First-principles data

GGA-PBE run on YMn2Co2 [I4/mmm] finished: formation energy = 0.0 eV per atom
GGA-PBE run on Re3S2Br5 [P-1, triclinic], NSP calculation finished: formation energy = -0.5 eV per atom
r2SCAN meta-GGA run on Mn3Co6Ge2As [Immm, orthorhombic] finished: formation energy = -0.3 eV per atom
r2SCAN meta-GGA run on intermetallic Pt3Ga [P4/mbm, tetragonal] finished: formation energy = -0.5 eV per atom; vs observed: Pt3Ga (Pm-3m): formation enthalpy = -165 kJ/mol (powder, direct synthesis calorimetry at 1373 K)
r²SCANh run on Li3Y2AsP2 [R3m] finished: formation energy = -1.4 eV per atom
r²SCAN+U run on lanthanum nickel ruthenium oxide (La2NiRuO6) [R-3, rhombohedral] finished: formation energy = -2.6 eV per atom
r2SCAN meta-GGA run on Na4MgSi2Se6 [C2, monoclinic] finished: formation energy = -1.1 eV per atom
r2SCAN meta-GGA run on intermetallic Nb3Rh [Pm-3n, cubic] finished: formation energy = -0.3 eV per atom